First-principles data

## Co<sub>5</sub>NiPt<sub>3</sub> (space group P31m)
PET-OMat-S (machine-learned potential) results
ΔE<sub>f</sub>: 0.0 eV per atom

## Cs<sub>3</sub>In<sub>2</sub>RbTe<sub>4</sub>Tl<sub>2</sub> (space group Pm)
HSE06 results
ΔE<sub>f</sub>: -0.7 eV per atom

## C15 NbCo2 (space group Fd-3m), +2% uniaxial strain along [111]
LDA results
V/N: 12 Å3/atom
measured: unstrained NbCo2 (Fd-3m): volume = 12.95 Å³/atom (diffraction)

## Ti<sub>2</sub>W (space group I4/mmm), (001) biaxial strain, ε = -3%
HISS results
remark: without LO-TO splitting
highest phonon wavenumber at q = 0 (without LO–TO splitting): 275 cm-1

## Hf3RhCu2 (space group P4/mmm)
r2SCAN results
a-axis lattice constant: 3.271 angstrom
unit-cell parameter c: 9.461 angstrom
volumetric mass density: 12.56 g/cc
average nearest-neighbour interatomic distance: 2.794 angstrom

## Ba4NiPt (space group P2/m)
r2SCAN results
theoretical VBM–CBM gap: 0.0 eV

## Sc3InGaN5 (space group Imm2)
PBEsol results
theoretical lowest direct band-gap energy E<sub>dir</sub>: 1.123 eV

## Pd<sub>7</sub>Ti (space group Fm-3m)
PBEsol results
B<sub>0</sub>: 205 GPa

## TaNbAu8 (space group Cmmm)
vdW-DF-cx results
remark: doubtful: it includes the strain energy of another functional's geometry
ΔE<sub>f</sub>: -0.1 eV per atom

## Ir<sub>2</sub>Nb<sub>3</sub>Ta<sub>3</sub> (space group Pmm2)
optB88-vdW results
remark: doubtful: it includes the strain energy of another functional's geometry
ΔE<sub>f</sub>: -0.5 eV per atom

## TaVMoRh (space group F-43m)
PBEsol results
lowest ω<sub>opt</sub>(Γ) (< 0 if imaginary): 158.9 cm-1
electron-phonon coupling constant λ: 0.814
electronic MFP λ<sub>e</sub> (T = 300 K): 2.091 nm

## AsBa<sub>3</sub>Be<sub>3</sub>H<sub>3</sub>P<sub>2</sub> (space group R3)
MACE-MPA-0 (machine-learned potential) results
ΔE<sub>f</sub>: -0.7 eV per atom

## CaF<sub>5</sub>Ti (space group C2/c)
r2SCAN results
net spin moment: 0.1 Bohr magnetons per atom

## Cl<sub>6</sub>InP (space group P312)
BEEF-vdW results
V/N: 28 Å3/atom

## CHfNNb (space group R3m)
r2SCAN results
near-Fermi-level density of states (DOS, window half-width ≈ 0.2 eV): 0.327 states/eV per atom
mean Fermi velocity ⟨v<sub>F</sub>⟩: 6.764 10⁵ m/s
ħω_p (directional average): 6.439 eV
free-carrier plasma energy in the ab plane: 7.105 eV
Drude plasma energy ħω_p along the c axis: 4.842 eV
direction-averaged ρλ: 9.163 10⁻¹⁶ Ω m²

## AgAl<sub>3</sub>Y<sub>4</sub> (space group I4/mmm)
PET-OMat-S (machine-learned potential) results
V/N: 24 Å3/atom